Formula  Symmetry  System  Functional  Remark  Atomic volume [Å^3/atom]  observed
CsI2Cl  R-3m  -  r2SCAN  -  45.0  -
AgBS₂  C2/c, no. 15  -  r2SCAN+D3(BJ)  doubtful: it relaxed to a cell whose proportions differ from the given one's by over 8%  18.4  -
Cu₂ZnBr₄  P-42m, no. 111  at 3 GPa  PET-OMAD-S (machine-learned potential)  -  22.3  -
chalcopyrite BeGeAs₂  -  -  PBEsol  -  19.6  -
ScAuC2  Amm2  -  PBEsol  -  13.2  -
V₄MoAl  P4/mmm, no. 123  at 6 GPa  HISS  -  13.2  -
GaAl₅N₄P₂  P3m1, no. 156  at 3 GPa  PBEsol  -  13.0  -
AlPt₂In  Pmm2, no. 25  -  BEEF-vdW  -  19.3  -
ZrSSe  C2/m  -  optPBE-vdW  -  25.9  -
Rb₂K₂Ag₂AsP  Pm, no. 6  -  N12  -  30.3  -
Ti₃C  Cmcm, no. 63  -  HSE12s  -  13.1  -
InSe₃  P1, no. 1  -  rVV10  -  29.8  -
La₃Te₂S  P-3m1, no. 164  at 2 GPa  LDA  -  28.3  -
WRuNi₂  I4/mmm, no. 139  -  PBEsol  -  12.4  -
HfSnO₄  P2₁/c, no. 14  -  TM  -  12.4  -
half-Heusler ScAuSn  -  -  AM05  -  22.0  volume = 22.04 Å³/atom (diffraction)
Hf₄SnPbAs₆  I-42m, no. 121  -0.8% biaxial strain in the (100) plane  SevenNet-l3i5 (machine-learned potential)  -  20.0  -
GaGeTe  C2/m, no. 12  -  rVV10  -  29.2  -
OsGa₃  P4₂/mnm, no. 136  at 3 GPa  PBEsol  -  17.3  -
ZrTi  P-3m1, no. 164  2 + 2 superlattice  PBEsol  -  19.6  -
Rh₃Pt  Cmmm, no. 65  -  rev-vdW-DF2  -  14.4  -
LiHg₂TlSe₃S  Cm, no. 8  -  PBEsol  -  26.8  -
SrPtAl  P-62m, no. 189  -  vdW-DF-cx  -  21.4  -
3R-MoSe₂  -  +1.2% biaxial strain in the (0001) plane  vdW-DF-cx  -  20.8  -
NiAlH6  R-3  -  HSE06  -  7.9  -
Ag2InGaTe4  I-42m  -  HISS  -  32.0  -
Nb3AsP2  Fdd2  -  LDA  -  15.9  -
monoclinic CaC₂-II  -  -  SevenNet-0 (machine-learned potential)  -  16.3  CaC2 (P-1): volume = 16.32 Å³/atom (diffraction)
MoPtAl₂  P4/mmm, no. 123  -3% biaxial strain in the (001) plane  PBEsol  -  14.3  -
TaW₅  P-3m1, no. 164  -  HSE06  -  16.1  -
Rb₂Na₂TiSe₄  C222, no. 21  -  r2SCAN+D3(BJ)-ATM  -  33.2  -
HgSiF₆  R-3, no. 148  -  SCAN+rVV10  -  12.0  -